trivanadium pentoxide [Cmc2_1, no. 36]; r2SCAN+U; largest atomic moment: 1.45 μB; magnetisation: 0.65 T; lead of parallel spins over the best other order: 1.7 meV per magnetic atom; vs expt.: V3O5 (P2/c): ordered moment 1.05 μB (for V, 1.5 K, neutron powder diffraction)